Simulation summary

Cs2BaNp2S7 (I4/mmm); hybrid DFT (HSE06); calculated E_g (direct) 1.27 eV
antifluorite magnesium stannide; GW (G₀W₀@HSE06); calculated E_g (direct) 2.11 eV; quasiparticle weight at the valence band maximum 0.77; renormalisation factor Z at the conduction-band minimum 0.77; vs lab value: smallest direct gap 1.2 eV
AgFO4 (C2/m); hybrid DFT (HSE06); calculated E_g (direct) 2.49 eV
Mg3O4V (Pm-3m); hybrid DFT (HSE06); calculated E_g (direct) 3.36 eV
Br5In2V (Fmm2); hybrid DFT (HSE06); calculated E_g (direct) 2.22 eV
CsO3SeTl (P-3m1); hybrid DFT (HSE06); calculated E_g (direct) 3.87 eV; calculated E_g^SOC 3.59 eV; calculated lowest direct bandgap including spin-orbit interaction 3.62 eV
C24H34O14 (P-1); r2SCAN+rVV10; calculated E_g (direct) 4.19 eV
CdBe2F6 (C2/c); hybrid DFT (HSE06); calculated E_g (direct) 7.57 eV; calculated E_g^SOC 7.33 eV
Fr3MnF6 (I4/mmm); hybrid DFT (HSE06); calculated E_g (direct) 3.52 eV; calculated E_g^SOC 3.42 eV
Cd2BrCl3 (Pm); hybrid DFT (HSE06); calculated E_g (direct) 4.39 eV; calculated E_g^SOC 4.30 eV
F2O3Sr2Ti (P4/nmm); hybrid DFT (HSE06); calculated E_g (direct) 4.71 eV; calculated E_g^SOC 3.96 eV; vs lab value: band gap 3.36 eV (powder, 295 K, diffuse reflectance)
Cm2B4O9 (P-1); DFT (r2SCAN); calculated E_g (direct) 4.25 eV